First-principles data

Calculations on a neutral As monovacancy ($\mathrm{V_{As}}$) (site 3 of 5) in In$_{5}$GaPAs$_{5}$ (space group No. 156) (36-atom cell) with LDA (remark: doubtful: the moment doesn't fit the electron count, so bands are partly filled on this k-mesh) yield a net spin magnetization integrated over the cell of 0.624 μB and a max. atomic spin moment m$_{s}$ of 0.118 μB.
With r²SCAN, we obtain for a Te-for-As substitution ($\mathrm{Te_{As}}$) (next to 4 Ga) in InGaPAs (space group No. 160) (1 in 8) a theoretical largest E$_{g}$ near the Fermi energy of 0.328 eV and a theoretical ε(lowest unoccupied) − ε(highest occupied) of 0.000 eV.
Calculations on a (110)-oriented surface of cubic KBH$_{4}$ (space group No. 216) (9.5 Å film) with LDA yield an ionization potential (IP) of 6.55 eV.
With SevenNet-0 (machine-learned potential), we obtain for a neutral Hf monovacancy ($\mathrm{V_{Hf}}$) (4-fold site) in HfGe$_{2}$N$_{4}$ (space group No. 160) (28-atom cell, from the pure elements) a formation energy E$_{f}$ of 10.78 eV.
Calculations on MgZrNi$_{2}$In (space group No. 65) with r²SCAN yield a V/N of 16.7 A^3/atom.
Calculations on the (100) surface of SiGeN2O (space group P21) (9.7 Å film) with SevenNet-0+D3(BJ) (machine-learned potential) yield an E$_{surf}$ of 1.83 J m⁻².
Calculations on a (11$\bar{2}$0)-oriented surface of SrGa$_{2}$H$_{2}$ (space group No. 164) (6.7 Å film) with MS2 (remark: doubtful) yield an average DOS within approximately ±0.2 eV of the Fermi level of 0.483 states/eV per atom.
With MACE-MPA-0 (machine-learned potential), we obtain for a Cd-for-Al substitution ($\mathrm{Cd_{Al}}$) in PtCuAl$_{4}$ (space group No. 97) (1 in 16) a substitution energy E$_{sub}$ of 0.70 eV.
Calculations on SnGeSi$_{8}$C$_{10}$ (space group No. 6) with mBJ yield an electron effective mass m* of 0.37 m_e.
Calculations on HfZrTi$_{2}$O$_{8}$ (space group No. 6) with PBE+U yield a theoretical largest E$_{g}$ near the Fermi energy of 3.098 eV and a theoretical ε(lowest unoccupied) − ε(highest occupied) of 3.098 eV.
Calculations on a (100)-oriented surface of In$_{4}$GaAs$_{2}$Bi$_{3}$ (space group No. 119) (6.9 Å film) with r²SCAN (remark: doubtful) yield an average DOS within approximately ±0.2 eV of the Fermi level of 0.115 states/eV per atom.
Calculations on a Ga-for-Si substitution ($\mathrm{Ga_{Si}}$) in Cr$_{3}$Si (space group No. 223) (1 in 8) with r²SCAN+rVV10 yield an average DOS within approximately ±0.4 eV of the Fermi level of 0.643 states/eV per atom.
Calculations on TiMoGe$_{2}$Si$_{2}$ (space group No. 22) with GGA-PBE yield a V/N of 14.8 A^3/atom.
Calculations on neutral antisite Ge on the Si sublattice ($\mathrm{Ge_{Si}}$) (next to 4 Ge) in Si$_{4}$Ge$_{3}$Sn (space group No. 156) (32-atom cell) with GGA-PBEsol yield a mean outward relaxation of the nearest neighbours around the defect of 0.036 Å and a maximum change in position of a host atom of 0.046 Å.
With GGA-PBEsol, we obtain for rock-salt ThSb a V/N of 31.2 A^3/atom. Measurements on it find a volume of 31.52 Å³/atom (diffraction).
Calculations on the (100) surface of InAl2PAs2 (space group I-4m2) (4.1 Å film) with HSE06@PBE yield a theoretical smallest direct gap of 2.405 eV.
Calculations on Fe substituting for Co (site 1 of 2) in Co3NiSi8 (space group Cmmm) (1 in 6) with GGA-PBEsol yield an average DOS within approximately ±0.4 eV of the Fermi level of 0.325 states/eV per atom.
With GGA-PBE, we obtain for a neutral C monovacancy ($\mathrm{V_{C}}$) in TiWCP (space group No. 187) (32-atom cell, from the pure elements) a formation energy E$_{f}$ of 1.03 eV.
With SevenNet-l3i5+D3(BJ) (machine-learned potential), we obtain for Cu$_{2}$InAlO$_{4}$ (space group No. 12) a K$_{0}$ of 157 GPa.
Calculations on a (0001)-oriented surface of CrSi2-type HfSn$_{2}$ (5.1 Å film) with GGA-PBE yield a WF of 3.96 eV.
With PET-OMat-S (machine-learned potential), we obtain for the (10-10) surface of hcp Zn (space group P63/mmc) (13.7 Å film) an E$_{surf}$ of 0.57 J m⁻². Experiment gives Zn (P63/mmc) a mean surface energy of 0.83 J/m² (at melting point).
Calculations on a (11$\bar{2}$0)-oriented surface of TiSiC$_{2}$ (space group No. 156) (4.9 Å film) with HSE06 yield a theoretical energy gap of 1.20 eV.
With LDA, we obtain for a nanosheet of MgCl$_{2}$ (space group No. 51) (1 layer) a conduction band minimum below the vacuum level of 3.40 eV.
Calculations on CoPdNiSi$_{6}$ (space group No. 156) with GGA-PBEsol (remark: doubtful) yield an average DOS within approximately ±0.4 eV of the Fermi level of 0.213 states/eV per atom.
With GGA-PBEsol, we obtain for a (010)-oriented surface of orthorhombic ZnSiN$_{2}$ (9.4 Å film) an average distance from each atom to its closest neighbor of 1.777 Å, a z$_{max}$ − z$_{min}$ of the slab's atomic positions of 8.241 Å and a minimum distance between any two atoms of 1.653 Å.
Calculations on a neutral Co vacancy in CoAl (space group R-3m) (32-atom cell) with GGA-PBEsol yield an average DOS within approximately ±0.4 eV of the Fermi level of 0.896 states/eV per atom, a DOS spin polarization near E$_{F}$ of -23.54 %, a net spin magnetization integrated over the cell of 8.09 μB and a max. atomic spin moment m$_{s}$ of 0.719 μB.
Calculations on Ag substituting for Pt in L12 PtNi3 (space group Pm-3m) (1 in 8) with PET-OMat-S (machine-learned potential) yield a substitution energy E$_{sub}$ of 1.07 eV.
With GGA-PBE, we obtain for a (10$\bar{1}$1)-oriented surface of hcp Rh (space group No. 194) (8.3 Å film) a WF of 5.10 eV. When Rh (Fm-3m) is measured, the work function is 4.98 eV (thermionic).
With LDA, we obtain for La$_{3}$Sc (space group No. 221) an average DOS within approximately ±0.4 eV of the Fermi level of 1.362 states/eV per atom and a max. Γ phonon freq. (computed cell) of 151.2 cm-1.
With GGA-PBE, we obtain for AgTlSe (space group Pnma) a V/N of 25.4 A^3/atom. In the lab, it shows a volume of 25.11 Å³/atom (diffraction).
Calculations on the (101) surface of RhPb2 (space group I4/mcm) (11.0 Å film) with GGA-PBEsol yield a WF of 4.11 eV.
Calculations on a (010)-oriented surface of GeSi$_{2}$N$_{4}$ (space group No. 11) (7.5 Å film) with LDA (remark: doubtful: it includes the strain energy of another functional's geometry) yield an E$_{surf}$ of 2.79 J m⁻².